Simulation summary

CsPd3Bi2 (space group R-3m)
functional: r2SCAN+rVV10
ΔHf: -0.30 eV atom⁻¹

Ac2ThN2 (0001) surface (space group P-3m1)
functional: r2SCAN meta-GGA
work function: 3.26 eV

1T-HfTe2 (space group P-3m1)
functional: r2SCAN+rVV10
cell volume per atom: 30.9 Å³/atom

Co2FeGe (space group Fm-3m)
functional: DFT-LDA
ΔHf: -0.13 eV atom⁻¹
expt.: formation enthalpy = -46.39 kJ/mol, or -0.1202 eV/atom (powder, 298 K, high-temperature direct synthesis calorimetry)

NaSbF4 (space group Cmm2)
functional: r2SCAN meta-GGA
magnetic moment: 0.00 Bohr magnetons per atom

SrHF (space group P4/nmm)
functional: HSE06 hybrid DFT
computed Eg: 3.99 eV

Sc2Zr3Te10 (space group C2/m)
functional: DFT (PBE)
ΔHf: -0.92 eV atom⁻¹

AlB2-type YB2 (space group P6/mmm), (20-21) surface
functional: DFT (PBE)
work function: 3.21 eV

Pr2YPt2 (space group R-3), H interstitial
functional: r2SCAN meta-GGA
remark: 4f moments left out
binding energy of a single interstitial H atom: 0.97 eV
effective volume of one added hydrogen atom: -1.9 Å^3
change in total magnetic moment of the cell on adding one H atom: 0.00 μB

UTaO5F (space group P21/c)
functional: r2SCAN+rVV10
cell volume per atom: 14.8 Å³/atom

Pb2(BF4)ClF2 (space group Cm)
functional: HSE06+D3
cell volume per atom: 16.5 Å³/atom

delafossite CuAlO2 (space group R-3m)
functional: HSE06 hybrid DFT
computed Eg (direct): 3.98 eV